Computed values

DFT-PBEsol predicts that Ba3HfTiO7 (I4mm) (remark: doubtful) has a hole mass (harmonic mean over directions) of 5.091 m_e.

DFT-r2SCAN gives FeGeNi₂ (P4/mmm) (+1% biaxial strain in the (001) plane) (remark: not the ground state) a density of states within about 0.2 eV of the Fermi level of 0.629 states/eV per atom, a mean Fermi velocity of 3.956 10⁵ m/s, a spin polarisation near the Fermi level of -22.92 % and a largest spin moment on one atom of 2.814 μB.

DFT-PBE predicts that SnSiO4 (P21) (+4.5% uniaxial strain along [010]) (remark: doubtful) has a hole mass (harmonic mean over directions) of 4.059 m_e.

DFT-PBE gives Mg3SSeTe (P3m1) (at 0.5 GPa) a hole mass (harmonic mean over directions) of 0.469 m_e.

DFT-PBE gives VFeCoGe (F-43m) (-0.75% uniaxial strain along [111]) a volume of 11.9 Å³/atom.

DFT-r2SCAN gives cassiterite (O₂Sn) (-1.5% uniaxial strain along [100]) an energy relative to the unstrained cell of 1.249 meV/atom and a uniaxial stress, positive in tension of -1.935 GPa.

PW91 predicts that WP2 (Cmc21) (+2.4% uniaxial strain along [100], other dimensions held) has a calculated band gap of 0.00 eV. As measured, unstrained WP2 (Cmc21) has a band gap of 0 eV (a metal, no gap).

DFT-PBE predicts that PbSrTi2O6 (P4/mmm) (remark: doubtful) has a hole mass (harmonic mean over directions) of 1.467 m_e.

PET-OMat-S (machine-learned potential) predicts that CaS₃SeZn₃ (P3m1) (remark: without LO-TO splitting) has a top optical phonon of 349 cm-1.

SevenNet-0 (machine-learned potential) gives LuO₃Sc (I4/mcm) an energy of formation of -2.97 eV/atom.

DFT-HSE06 gives a sheet of Bi₄Se₃Te₃ a calculated band gap of 1.33 eV.

DFT-PBE gives Al₂AsBi (P3m1) (on the lattice of Al2AsSb) (remark: doubtful: the k-mesh, or the interpolation on it, may be too coarse) a shear modulus (Hill average) of 23.63 GPa, a Young's modulus (Hill average) of 62.69 GPa, an elastic constant C11 of 91.83 GPa, an elastic constant C12 of 53.89 GPa, a Poisson's ratio (Hill average) of 0.326 and a longitudinal speed of sound in a polycrystal of 4.185 km/s.

PET-OMat-S (machine-learned potential) gives Co₂Ga₂Hf (I4/mmm) a volume of 14.8 Å³/atom.

HSE03 gives a sheet of SSeW (-1% biaxial strain in its plane) (remark: doubtful) an ionization energy of 5.36 eV.

DFT-PBE gives Si₄Ti₃W (Pm) an energy of formation of -0.57 eV/atom.

RPBE gives SiGeO4 (P21) (+1.5% biaxial strain in the (001) plane) a calculated band gap of 4.33 eV.